First-principles data

As measured, NbO(PO4) (Pnma) has a volume of 14.25 Å³/atom (diffraction). orthorhombic NbO(PO4) [Pnma] was studied in r²SCAN, where its cell volume per atom equals 15 Å³ per atom.

Within r²SCAN, rhombohedral CuGePSe [R3m] is found to have a cell volume per atom of 20 Å³ per atom.

hexagonal AlMn$_2$NbC$_2$ [P6$_3$/mmc] was studied in r²SCAN, where its cell volume per atom equals 11 Å³ per atom.

orthorhombic RuZrCu$_2$O$_6$ [Pmn2$_1$] was studied in r²SCAN, where its cell volume per atom equals 11 Å³ per atom.